Simulation summary

orthorhombic ZrInSn in Cmcm, (0 0 1) face, 10.4-Å-thick slab by DFT (LDA) -> computed band gap 0.00 eV
tetragonal MgSnN2 in I-42d, (1 1 0) face, 6.8-Å-thick slab by DFT-HSE06 -> computed band gap 1.89 eV [experiment: bulk MgSnN2 (alloy, Fm-3m): band gap = 2.3 eV]